Computed values

compound  space group  system  functional  remark  cell volume per atom [Å^3/atom]  measured
orthorhombic ordered Zr0.25Hf0.5Ti0.25S2  C222, orthorhombic  -  DFT (PBE)  -  23.1  -
monoclinic ordered AlTa0.5Nb0.5O4  Cm, monoclinic  -  DFT (PBE)  -  12.1  -
trigonal TiSi7C8  P3m1, trigonal  -  PET-MAD-S 1.6 (machine-learned potential)  -  10.7  -
monoclinic Sn5Si6  C2/c, monoclinic  at p = 6 GPa  DFT (PBEsol)  -  19.7  -
hexagonal Tl3ClBr2  P-6m2, hexagonal  -2.4% equibiaxial strain in (0001)  PET-MAD-S 1.6 (machine-learned potential)  -  34.9  -
hexagonal Li6PBi  P-6m2, hexagonal  +1.5% equibiaxial strain in (0001)  PBE+D3(BJ)  -  17.1  -
SnZrGe2O8  Pmm2  -  PBE+D3(BJ)  -  11.0  -
tetragonal AlIn2AsSb2  I-4m2, tetragonal  -  WC  -  30.4  -
cubic Pb3Mg  Pm-3m, cubic  -  TPSS  -  28.7  -
monoclinic Ti2FeP2Cl2  Cm, monoclinic  -  DFT (PBE)  doubtful  18.9  -
rock-salt SrSe  Fm-3m  -2.4% uniaxial strain along [001]  PBE+D3(BJ)  -  29.3  unstrained SrSe (Fm-3m): volume = 30.23 Å³/atom (diffraction)
tetragonal TaTiPb2O6  P4/mmm, tetragonal  -  SevenNet-0 (machine-learned potential)  -  13.2  -
monoclinic Cu7InO4  C2/m, monoclinic  +2.25% equibiaxial strain in (001)  DFT (PBE)  -  15.0  -
ZnSnS2  R3m  -  rev-vdW-DF2  -  24.8  -
monoclinic NbYO4  P21, monoclinic  -  DFT (PBEsol)  -  11.8  NbYO4 (C2/c): volume = 12.22 Å³/atom (diffraction)
rhombohedral GaFe3O6  R3, rhombohedral  -1% equibiaxial strain in (0001)  DFT (PBE)  -  10.0  -